Q: What does DFT (PBEsol) give for rock-salt aluminum antimonide (Fm-3m, #225)?
A: The ρ is 5.358 g/cm³, the ⟨dNN⟩ is 2.846 angstrom, the a-axis lattice constant is 5.692 angstrom and the shortest interatomic distance involving Al is 2.846 angstrom.
Experimentally, AlSb (cubic, F-43m) has a density of 4.26 g/cm³ (298 K).

Q: What does DFT (PBE) give for osmium diantimonide (OsSb2) (Pnnm, #58)?
A: The ρ is 10.90 g/cm³, the ⟨dNN⟩ is 2.653 angstrom, the a-axis lattice constant is 6.011 angstrom, the lattice parameter b is 6.759 angstrom, the c lattice constant is 3.253 angstrom and the mean distance d_avg of the 4 nearest atoms from the Sb site is 2.736 angstrom.
In experiments on it, the density is 11.31 g/cm³ (loellingite) and a = 5.912, c = 3.196 Å (on the paper's own axes).

Task: estimate the DFT (PBEsol) result for Bi1 In2 P1 (R3m, #160).
Answer: ρ 6.281 g/cm³, ⟨dNN⟩ 2.637 angstrom, a-axis lattice constant 4.418 angstrom, c lattice constant 22.03 angstrom and mean distance d_avg of the 4 nearest atoms from the Bi site 2.841 angstrom

Q: What does PBE+D3(BJ) give for AlB5P6 (Amm2)?
A: The ρ is 2.266 g/cm³, the ⟨dNN⟩ is 1.882 angstrom, the a-axis lattice constant is 6.821 angstrom, the lattice parameter b is 3.279 angstrom, the c lattice constant is 17.49 angstrom and the avg. 1NN shell distance (P site) is 1.879 angstrom.

Task: estimate the DFT (PBE) result for strontium nitride bromide (Sr2NBr) (R-3m, #166).
Answer: ρ 4.452 g/cm³, ⟨dNN⟩ 2.808 angstrom, a-axis lattice constant 3.956 angstrom, c lattice constant 22.22 angstrom and mean distance d_avg of the 6 nearest atoms from the Br site 3.285 angstrom
As measured, it has a = 3.932, c = 21.838 Å (diffraction).

Task: estimate the DFT (PBE) result for lithium chloride (LiCl) (P6_3/mmc, #194).
Answer: ρ 2.067 g/cm³, ⟨dNN⟩ 2.573 angstrom, a-axis lattice constant 3.599 angstrom, c lattice constant 6.070 angstrom and mean distance d_avg of the 6 nearest atoms from the Cl site 2.573 angstrom
Experiment gives LiCl (rock-salt, Fm-3m) a density of 2.068 g/cm³ (298 K).

Q: What does DFT (PBE) give for Hf1 Te4 Ti1 (Pc, #7)?
A: The ρ is 7.381 g/cm³, the ⟨dNN⟩ is 2.801 angstrom, the a-axis lattice constant is 6.861 angstrom, the lattice parameter b is 6.824 angstrom, the c lattice constant is 7.082 angstrom and the angle between the a and c axes of the conventional cell is 90.92 °.

Task: estimate the DFT (PBEsol) result for Ag1 Ru1 (Cmmm, #65).
Answer: ρ 11.48 g/cm³, ⟨dNN⟩ 2.664 angstrom, a-axis lattice constant 2.753 angstrom, lattice parameter b 4.562 angstrom, c lattice constant 4.813 angstrom and mean distance d_avg of the 14 nearest atoms from the Ru site 2.894 angstrom